Simulation summary

1. Ag<sub>2</sub>CdSnS<sub>4</sub> (space group Pm), +4.5% uniaxial deformation along [100]: r²SCAN lattice constant a 7.084 Å, lattice constant b 3.982 Å, lattice constant c 7.114 Å, density 4.759 g/cm³, mean distance to the nearest neighbour 2.452 Å, shortest distance from S to its first shell of neighbours 2.389 Å [measured: unstrained Ag2CdSnS4 (orthorhombic): density = 4.9521 g/cm³ (X-ray density)]
2. MgPt2Si2 (space group C2/m): r²SCAN lattice constant a 5.489 Å, lattice constant b 6.850 Å, lattice constant c 4.811 Å, density 9.487 g/cm³, mean distance to the nearest neighbour 2.501 Å, β of the conventional cell 114.4 °
3. magnesium metasilicate post-perovskite (space group Cmcm): r²SCAN lattice constant a 2.684 Å, lattice constant b 9.080 Å, lattice constant c 6.650 Å, density 4.114 g/cm³, mean distance to the nearest neighbour 1.843 Å, mean distance from Si to its 6 nearest neighbours 1.800 Å [measured: MgSiO3 (high clinoenstatite (triclinic)): density = 3.075 g/cm³ (298 K)]
4. Mg<sub>2</sub>GaAl<sub>2</sub> (space group P2/m): r²SCAN lattice constant a 4.513 Å, lattice constant b 2.961 Å, lattice constant c 7.233 Å, density 3.103 g/cm³, mean distance to the nearest neighbour 2.797 Å, β of the conventional cell 107.4 °
5. Ni<sub>2</sub>In<sub>3</sub> (space group P-3m1), -1.6% uniaxial deformation along [11-20]: r²SCAN lattice constant a 4.380 Å, lattice constant c 5.324 Å, density 8.772 g/cm³, mean distance to the nearest neighbour 2.625 Å, shortest distance from Ni to its first shell of neighbours 2.618 Å, longest distance from Ni to its first shell of neighbours 2.981 Å [measured: unstrained Ni2In3 (P-3m1): a = 4.387, c = 5.295 Å (diffraction)]
6. Si<sub>4</sub>CGe<sub>3</sub> (space group Amm2), pressurized to 9 GPa: r²SCAN lattice constant a 3.636 Å, lattice constant b 7.273 Å, lattice constant c 10.31 Å, density 4.170 g/cm³, mean distance to the nearest neighbour 2.114 Å, shortest distance from Si to its first shell of neighbours 1.932 Å
7. Sr<sub>2</sub>HfS<sub>4</sub> (space group Pbam), +0.5% uniaxial deformation along [010]: r²SCAN lattice constant a 7.324 Å, lattice constant b 12.00 Å, lattice constant c 3.987 Å, density 4.567 g/cm³, mean distance to the nearest neighbour 2.660 Å, shortest distance from S to its first shell of neighbours 2.508 Å
8. KLi<sub>6</sub>BiO<sub>6</sub> (space group R-3m): r²SCAN lattice constant a 8.398 Å, lattice constant c 7.284 Å, density 4.319 g/cm³, mean distance to the nearest neighbour 2.027 Å [measured: a = 8.416, c = 7.294 Å (experiment)]
9. In<sub>3</sub>Al<sub>2</sub>P<sub>4</sub>As (space group Imm2): r²SCAN lattice constant a 4.071 Å, lattice constant b 4.082 Å, lattice constant c 28.87 Å, density 4.133 g/cm³, mean distance to the nearest neighbour 2.464 Å
10. MgZn<sub>3</sub>Se<sub>3</sub>Te (space group Pmm2): r²SCAN lattice constant a 4.141 Å, lattice constant b 4.143 Å, lattice constant c 11.67 Å, density 4.849 g/cm³, mean distance to the nearest neighbour 2.508 Å
11. CuInGe2O6 (space group R3): r²SCAN lattice constant a 5.149 Å, lattice constant c 13.17 Å, density 6.912 g/cm³, mean distance to the nearest neighbour 1.922 Å
12. BaRaCaTeO<sub>6</sub> (space group F-43m): r²SCAN lattice constant a 8.464 Å, density 6.868 g/cm³, mean distance to the nearest neighbour 2.184 Å
13. stannite Cu<sub>2</sub>CdSiTe<sub>4</sub> (space group I-42m): r²SCAN lattice constant a 6.147 Å, lattice constant c 11.85 Å, density 5.768 g/cm³, mean distance to the nearest neighbour 2.595 Å [measured: a = 6.11, c = 11.811 Å (stannite, 300 K), density = 5.86 g/cm³ (stannite, 300 K, X-ray)]
14. K2CdBr2Cl2 (space group C2/m), -1.5% biaxial strain in the (001) plane: HSE lattice constant a 14.47 Å, lattice constant b 4.122 Å, lattice constant c 8.350 Å, density 3.235 g/cm³, mean distance to the nearest neighbour 2.837 Å, shortest distance from Br to its first shell of neighbours 2.855 Å
15. Co<sub>2</sub>PtPdSi<sub>2</sub> (space group P4mm): r²SCAN lattice constant a 3.558 Å, lattice constant c 5.942 Å, density 10.50 g/cm³, mean distance to the nearest neighbour 2.294 Å, shortest distance from Pd to its first shell of neighbours 2.367 Å, longest distance from Pd to its first shell of neighbours 2.970 Å
16. Fe<sub>5</sub>Pt (space group Cmmm): GGA-PBEsol lattice constant a 4.065 Å, lattice constant b 8.758 Å, lattice constant c 4.064 Å, density 10.89 g/cm³, mean distance to the nearest neighbour 2.471 Å
17. MgTa2O6 (space group P42/mnm): HSE lattice constant a 4.723 Å, lattice constant c 9.185 Å, density 7.816 g/cm³, mean distance to the nearest neighbour 1.987 Å, shortest distance from Mg to its first shell of neighbours 2.082 Å, longest distance from Mg to its first shell of neighbours 2.109 Å [measured: a = 4.719, c = 9.2 Å (trirutile)]
18. ScNbAl<sub>4</sub> (space group F-43m): r²SCAN lattice constant a 7.374 Å, density 4.071 g/cm³, mean distance to the nearest neighbour 2.753 Å
19. SrMg<sub>2</sub>As<sub>2</sub> (space group P-3m1), +4.5% uniaxial deformation along [0001]: GGA-PBEsol lattice constant a 4.365 Å, lattice constant c 7.673 Å, density 3.752 g/cm³, mean distance to the nearest neighbour 2.772 Å, shortest distance from As to its first shell of neighbours 2.659 Å, longest distance from As to its first shell of neighbours 2.794 Å
20. CdSnPAs (space group R3m): r²SCAN lattice constant a 4.255 Å, lattice constant c 20.79 Å, density 5.152 g/cm³, mean distance to the nearest neighbour 2.534 Å
21. Y<sub>2</sub>Ag<sub>2</sub>Se<sub>3</sub>S (space group Cm), pressurized to 6 GPa: r²SCAN lattice constant a 13.84 Å, lattice constant b 4.078 Å, lattice constant c 6.822 Å, density 6.081 g/cm³, mean distance to the nearest neighbour 2.589 Å, shortest distance from Y to its first shell of neighbours 2.698 Å
22. ZrHfS<sub>3</sub>Te (space group P3m1), under biaxial strain of +0.5% in the (0001) plane: r2SCAN+rVV10 lattice constant a 3.743 Å, lattice constant c 12.40 Å, density 5.445 g/cm³, mean distance to the nearest neighbour 2.613 Å, shortest distance from Zr to its first shell of neighbours 2.537 Å, longest distance from Zr to its first shell of neighbours 2.537 Å
23. Pb<sub>4</sub>Se<sub>3</sub>Te (space group Pmmm): r²SCAN lattice constant a 4.430 Å, lattice constant b 6.286 Å, lattice constant c 8.865 Å, density 8.027 g/cm³, mean distance to the nearest neighbour 3.102 Å
24. InAl<sub>4</sub>AsSb<sub>4</sub> (space group R3m), -1.5% uniaxial deformation along [11-20]: r²SCAN lattice constant a 4.351 Å, lattice constant c 53.52 Å, density 4.501 g/cm³, mean distance to the nearest neighbour 2.620 Å, shortest distance from Sb to its first shell of neighbours 2.653 Å, longest distance from Sb to its first shell of neighbours 2.815 Å